DFT results

Within AM05, intermetallic Sc3RuPd2 [P4/mmm] (remark: doubtful: it includes the strain energy of another functional's geometry) is found to have a ΔHf of -0.81 eV/atom.
BiGaO3 [Pmc21] was studied in GGA-PBEsol, where its ΔHf equals -1.58 eV/atom.
Within optB88-vdW, BaBr5PSr3 [Imm2] (remark: doubtful: it includes the strain energy of another functional's geometry) is found to have a ΔHf of -2.44 eV/atom.
intermetallic YScAgCu [F-43m] was studied in SevenNet-l3i5 (machine-learned potential), where its ΔHf equals -0.25 eV/atom.
Within OFR2, As3Co2Fe2PPd4 [Fmm2] (remark: doubtful: it includes the strain energy of another functional's geometry) is found to have a ΔHf of -0.33 eV/atom.
Within GGA-PBEsol, chromium manganese silicide (CrMn2Si) [Fm-3m] is found to have a ΔHf of -0.40 eV/atom.
Within PET-OMat-S (machine-learned potential), CaZrP [P4/nmm] is found to have a ΔHf of -0.95 eV/atom.
Within HSE, titanium iridium oxide (Ti3IrO) [Cmcm] (remark: doubtful: it includes the strain energy of another functional's geometry) is found to have a ΔHf of -1.58 eV/atom.
Within GGA-PBEsol, Ge3Mo2Si [Cm] is found to have a ΔHf of -0.32 eV/atom.
Within GGA-PBEsol, Sr3RhIn3Sn2 [P-62m] is found to have a ΔHf of -0.54 eV/atom.
BHO4Zn2 [P21] was studied in MACE-MPA-0 (machine-learned potential), where its ΔHf equals -1.85 eV/atom. In experiments on BHO4Zn2 (P21), the formation enthalpy is -3030 kJ/mol for Zn4B2H2O8 (powder, solution calorimetry in hydrochloric acid).
Within GGA-PBEsol, Ti2VSi2 [P4/mbm] is found to have a ΔHf of -0.77 eV/atom.
Within MS0, Pb4S3Se [P21/m] (remark: doubtful: it includes the strain energy of another functional's geometry) is found to have a ΔHf of -0.50 eV/atom.
Within MS1, Pt2SSe3SnTe2 [Cm] (remark: doubtful: it includes the strain energy of another functional's geometry) is found to have a ΔHf of -0.34 eV/atom.
Within HSE, hafnium telluride (Hf3Te) [I-4] (remark: doubtful: it includes the strain energy of another functional's geometry) is found to have a ΔHf of -0.43 eV/atom.
francium rubidium hydride (FrRb4H5) [Immm] was studied in PET-MAD-S 1.6 (machine-learned potential), where its ΔHf equals -0.20 eV/atom.